{"formula": "NiBaSe3", "sg": "P63/mmc, #194", "xc": "TASK", "average DOS within approximately ±0.2 eV of the Fermi level [states/eV per atom]": 0.605}
{"formula": "W2TiGe2", "sg": "P4/mbm, #127", "xc": "PBEsol", "average DOS within approximately ±0.2 eV of the Fermi level [states/eV per atom]": 0.675}
{"formula": "L12 Fe3Ge", "case": "+1% strain applied along the [001] axis", "xc": "PBEsol+SOC", "average DOS within approximately ±0.2 eV of the Fermi level [states/eV per atom]": 0.775, "largest single-site spin moment (m_max) [Bohr magnetons]": 2.126, "largest magnitude of the atomic orbital moment μ_L [Bohr magnetons]": 0.062, "observed": "unstrained Fe3Ge (Pm-3m): ordered moment = 2.2 μB (for Fe, by magnetisation measurements)"}
{"formula": "In2B2PAsSb2", "sg": "Amm2", "xc": "PBEsol+D3(BJ)", "average DOS within approximately ±0.2 eV of the Fermi level [states/eV per atom]": 0.446}
{"formula": "Ni2MnTa", "sg": "I4/mmm, #139", "case": "in the unit cell of TaMnPt2", "xc": "PBEsol", "average DOS within approximately ±0.2 eV of the Fermi level [states/eV per atom]": 0.853, "⟨v_F⟩ [10⁵ m/s]": 3.291, "spin polarization ratio near the Fermi energy [%]": -52.96, "largest single-site spin moment (m_max) [Bohr magnetons]": 2.797, "magneto-crystalline anisotropy energy per atom (positive values indicate an easy axis) [meV atom⁻¹]": -0.954, "MAE per unit volume (positive for easy-axis anisotropy) [MJ/m³]": -10.40}
{"formula": "CoCeSi", "sg": "P4/nmm, #129", "case": "+1.5% strain applied along the [001] axis", "xc": "r2SCAN+rVV10", "average DOS within approximately ±0.2 eV of the Fermi level [states/eV per atom]": 0.984, "spin polarization ratio near the Fermi energy [%]": 82.18, "largest single-site spin moment (m_max) [Bohr magnetons]": 0.703}
{"formula": "Ga2CoHf", "sg": "Cmcm, #63", "case": "+2% (100) biaxial strain", "xc": "PBEsol", "average DOS within approximately ±0.2 eV of the Fermi level [states/eV per atom]": 0.418, "total energy per atom referenced to zero strain [meV atom⁻¹]": 7.624, "average in-plane stress (σ_xx + σ_yy)/2 (tensile > 0) [GPa]": 4.066}
{"formula": "Cr2Ti2N3", "sg": "I4/mmm, #139", "case": "shear strain of +2.25% between the [110] and [001] directions", "xc": "r2SCAN", "average DOS within approximately ±0.2 eV of the Fermi level [states/eV per atom]": 0.585, "total energy per atom referenced to zero strain [meV atom⁻¹]": 2.071, "tangential stress [GPa]": 3.037}
{"formula": "AlCuCo2", "sg": "P4/mmm, #123", "xc": "rev-vdW-DF2", "average DOS within approximately ±0.2 eV of the Fermi level [states/eV per atom]": 1.142, "⟨v_F⟩ [10⁵ m/s]": 2.133, "spin polarization ratio near the Fermi energy [%]": -69.36, "largest single-site spin moment (m_max) [Bohr magnetons]": 0.925}
{"formula": "GaPd3", "sg": "Pm-3m, #221", "xc": "WC", "average DOS within approximately ±0.2 eV of the Fermi level [states/eV per atom]": 0.855, "⟨v_F⟩ [10⁵ m/s]": 3.365, "isotropic shear modulus μ (Hill approximation) [GPa]": 51.90, "Hill-averaged Young's modulus [GPa]": 142.8, "elastic constant C11 [GPa]": 225.8, "elastic constant C12 [GPa]": 173.6}
{"formula": "RuTa5", "sg": "Cmmm, #65", "xc": "PBEsol", "average DOS within approximately ±0.2 eV of the Fermi level [states/eV per atom]": 0.790}
{"formula": "Sn3S4Te2", "sg": "P3m1, #156", "case": "in the unit cell of Mo3S4Te2", "xc": "LDA", "average DOS within approximately ±0.2 eV of the Fermi level [states/eV per atom]": 0.359}
{"formula": "CoCr3", "sg": "Pm-3n, #223", "xc": "mBEEF", "average DOS within approximately ±0.2 eV of the Fermi level [states/eV per atom]": 0.908, "spin polarization ratio near the Fermi energy [%]": -0.82, "largest single-site spin moment (m_max) [Bohr magnetons]": 1.329}
{"formula": "Al2Mn3PdZr2", "sg": "P3m1, #156", "case": "ferromagnetic", "xc": "MS0", "average DOS within approximately ±0.2 eV of the Fermi level [states/eV per atom]": 0.463, "spin polarization ratio near the Fermi energy [%]": -33.43, "largest single-site spin moment (m_max) [Bohr magnetons]": 3.786}
{"formula": "GaMo2C", "sg": "R-3m, #166", "xc": "PBEsol+SOC", "average DOS within approximately ±0.2 eV of the Fermi level [states/eV per atom]": 0.984, "⟨v_F⟩ [10⁵ m/s]": 3.556}
{"formula": "Hf3S5Te", "sg": "P3m1, #156", "case": "shear strain of +1.5% between the [11-20] and [0001] directions", "xc": "OFR2", "average DOS within approximately ±0.2 eV of the Fermi level [states/eV per atom]": 0.202}
{"formula": "MnVLaP2", "sg": "I-4m2, #119", "xc": "HSE06", "remark": "doubtful", "average DOS within approximately ±0.2 eV of the Fermi level [states/eV per atom]": 0.273, "spin polarization ratio near the Fermi energy [%]": 15.22, "largest single-site spin moment (m_max) [Bohr magnetons]": 3.624}
{"formula": "W5Ti3", "sg": "Im-3m, #229", "xc": "PBEsol", "average DOS within approximately ±0.2 eV of the Fermi level [states/eV per atom]": 1.266, "isotropic shear modulus μ (Hill approximation) [GPa]": 61.95, "Hill-averaged Young's modulus [GPa]": 170.8, "elastic constant C11 [GPa]": 319.1, "elastic constant C12 [GPa]": 193.1, "elastic constant C44 [GPa]": 61.25}
{"formula": "SnHgSeTe", "sg": "Amm2, #38", "xc": "SCAN", "average DOS within approximately ±0.2 eV of the Fermi level [states/eV per atom]": 0.347}
{"formula": "TaZrHfS6", "sg": "Cm, #8", "xc": "HISS", "average DOS within approximately ±0.2 eV of the Fermi level [states/eV per atom]": 0.222}
{"formula": "PtAuAs2", "sg": "P-3m1", "xc": "rMS-RPBEl", "average DOS within approximately ±0.2 eV of the Fermi level [states/eV per atom]": 0.452, "⟨v_F⟩ [10⁵ m/s]": 6.057}
{"formula": "Co2ZrEr", "sg": "Fm-3m, #225", "case": "+3% biaxial strain parallel to (110), zero out-of-plane strain", "xc": "PBEsol", "remark": "doubtful", "average DOS within approximately ±0.2 eV of the Fermi level [states/eV per atom]": 1.873, "⟨v_F⟩ [10⁵ m/s]": 1.307, "spin polarization ratio near the Fermi energy [%]": -64.55, "total energy per atom referenced to zero strain [meV atom⁻¹]": 22.52}
{"formula": "MoCr4Ta5", "sg": "P4/mmm, #123", "case": "in the unit cell of Ta5W4Mo", "xc": "PBEsol", "average DOS within approximately ±0.2 eV of the Fermi level [states/eV per atom]": 1.109}
{"formula": "Ru2Al3", "sg": "I4/mmm", "xc": "r2SCAN", "remark": "doubtful: the average over energy may be far from the value at the Fermi level itself, and can even change the other way", "average DOS within approximately ±0.2 eV of the Fermi level [states/eV per atom]": 0.231}